Benchmark for Tm2CdS4 (Fd-3m)

Lattice constant a: calculated: SCAN 11.07 Å; PBE0 11.12 Å; MS2 11.09 Å; DFT (PBEsol) 11.02 Å; optB88-vdW 11.14 Å; revTPSS 11.13 Å; rVV10 11.21 Å; HSE06+D3 10.98 Å; r2SCAN meta-GGA 11.11 Å; OFR2 11.04 Å; DFT (PBE) 11.18 Å; HSE06 hybrid DFT 11.13 Å; revPBE 11.27 Å; DFT-LDA 10.9 Å | experiment: 11.085 Å (experimental value from ICSD); 11.1 Å (spinel)
Band gap: calculated: r2SCAN+U, with Tm³⁺ and U = 5 eV, on the r2SCAN structure 1.54 eV; DFT-LDA 0.00 eV | experiment: 2.4 eV (spinel)
Density: calculated: r2SCAN meta-GGA 5.6 g/cm³; r2SCAN+D4 5.66 g/cm³; DFT-LDA 5.896 g/cm³ | experiment: 5.64 g/cm³ (spinel, X-ray density); 5.63 g/cm³ (spinel)